DFT results

Compound; Symmetry; Case; experiment; Method; Remark; Result
La2Ag2O5; C2/m; -4.5% biaxial strain in the (100) plane; -; HSE06; -; average volume per atom 14 Å³ per atom
Ge4S5Te3; P3m1; -; -; LDA; -; DOS within ~0.4 eV of EF 0.383 states/eV per atom
cadmium sulphide (CdS); P4_2/mnm; uniaxial strain ε = -2.4% along [110]; "unstrained CdS (greenockite, P63mc): refractive index = 2.506 (at 589 nm, anisotropic crystal); unstrained CdS (hexagonal, P63mc): electronic permittivity = 5.3 (298 K)"; PBEsol; doubtful; "average high-frequency dielectric constant 5.960; long-wavelength index of refraction (isotropic average) 2.441"
MgCdZnS3; R3m; uniaxial ε_[11-20] = +2%, ε⊥ = 0; -; PBEsol; without LO-TO splitting; highest optical phonon frequency at Γ 349 1/cm
BaPtCu4; P-6m2; -; -; r²SCAN; -; out-of-plane (c-axis) ρλ product 17.10 10⁻¹⁶ Ω m²
AlGa4NPAs3; Cm; -; -; r²SCAN; -; electron band mass 0.09 m0
Fe4Ag5; I4/mmm; -; -; r²SCAN; -; "DOS within ~0.2 eV of EF 0.454 states/eV per atom; spin polarization near EF -41.43 %; maximum spin magnetic moment on a single atom 2.956 Bohr magnetons"
rhodium metal (Rh); I4/mmm; -; Rh (Fm-3m): volume = 13.75 Å³/atom (diffraction); PET-OMat-S (machine-learned potential); -; average volume per atom 14 Å³ per atom